When beta-SnS (Cmcm) (+1.6% uniaxial strain along [010]) is calculated with rev-vdW-DF2, the calculated electronic band gap is 0.23 eV. As measured, unstrained SnS (alpha-SnS, orthorhombic Pnma) has a band gap of 1.05 eV.
We ran GGA-PBEsol on D022 NbPd$_3$ (ε$_{biax}$ = +1.5% in the (110) plane) and found that its calculated electronic band gap is 0.00 eV.
We ran HSE on AgPb$_2$As$_3$ (Cc) (cell parameters taken from AgGe$_2$As$_3$) and found that its calculated electronic band gap is 0.00 eV.
When UPdSn (P6$_3$/mmc) is calculated with r²SCAN, the calculated electronic band gap is 0.00 eV. Experiment gives it a band gap of 0 eV (CaIn2 type, a metal, no gap).
When C$_4$H$_6$Cl$_{10}$Ge$_4$ (P$\bar{1}$) is calculated with HSE06+D3, the calculated electronic band gap is 5.35 eV.
When ordered ReSi$_{0.5}$Ge$_{0.5}$ (P2$_1$) is calculated with HSE, the calculated electronic band gap is 0.00 eV.
When magnesium nitride (R$\bar{3}$c) is calculated with HSE, the calculated electronic band gap is 2.35 eV. When Mg3N2 (anti-bixbyite, Ia-3) is measured, the band gap is 2.8 eV.
We ran HISS on Ti2ZnGa3 (Cmmm) (-1.5% uniaxial strain along [100], other dimensions held) and found that its calculated electronic band gap is 0.00 eV.
When HfIrSi (Pnma) is calculated with HSE, the calculated electronic band gap is 0.00 eV. In experiments on it, the band gap is 0 eV (C37 (Co2Si type), a metal, no gap).
We ran r2SCAN+rVV10 on HfZrSiO$_6$ (I4mm) (cell parameters taken from HfZrTiO$_6$) and found that its calculated electronic band gap is 0.84 eV.
When CaSeO3 (P21/c) (-0.75% biaxial strain in the (010) plane) is calculated with r2SCANh, the calculated electronic band gap is 5.58 eV.
We ran HSEsol on Hf$_5$CrN$_6$ (C2/m) (remark: not the ground state) and found that its calculated electronic band gap is 0.00 eV.
We ran WC on TiTa$_2$Ge$_2$ (P4/mbm) (shear strain of +2.25% between the [001] and [100] directions) and found that its calculated electronic band gap is 0.00 eV.
We ran optB88-vdW on Ti$_2$Si$_5$C$_7$ (R3m) (ε$_{biax}$ = -2.25% in the (0001) plane) and found that its calculated electronic band gap is 0.84 eV.
When lanthanum stannate (Fd$\bar{3}$m) (shear strain of +1.5% between the [001] and [110] directions) is calculated with GGA-PBEsol, the calculated electronic band gap is 2.83 eV. Measurements on unstrained La2Sn2O7 (pyrochlore, Fd-3m) find a band gap of 4.3 eV.
When Ta$_8$N (P4$_2$/mnm) is calculated with optB86b-vdW, the calculated electronic band gap is 0.00 eV.
We ran HSE on In$_2$Y$_2$B$_3$N$_7$ (Imm2) and found that its calculated electronic band gap is 1.03 eV.
When AgMg$_5$ (I4/mcm) (cell parameters taken from AgCd$_5$) is calculated with TM, the calculated electronic band gap is 0.00 eV.
When YbOCl (R-3m) (-3% uniaxial strain along [11-20], other dimensions held) is calculated with HSE06+D3 (remark: 4f levels left out), the calculated electronic band gap is 6.09 eV.
When indium monoselenide (C2/m) (ε$_{biax}$ = -0.5% in the (100) plane) is calculated with r2SCANh (remark: doubtful: the step to a band edge, which was taken from another method's bands, may not hold here), the calculated electronic band gap is 2.05 eV. Experiment gives unstrained InSe (γ) a band gap of 1.25 eV (direct, bulk).
When Fe3Ni (Cmmm) is calculated with OFR2, the calculated electronic band gap is 0.00 eV.
When CoNiCu6 (Cmmm) is calculated with LDA, the calculated electronic band gap is 0.00 eV.
When CdHfO3 (R-3) (on the lattice of ZnHfO3) is calculated with GGA-PBEsol, the calculated electronic band gap is 3.44 eV.
When Nb$_4$Au (Fmmm) (uniaxial [001] strain of -2.4%) is calculated with r²SCAN, the calculated electronic band gap is 0.00 eV.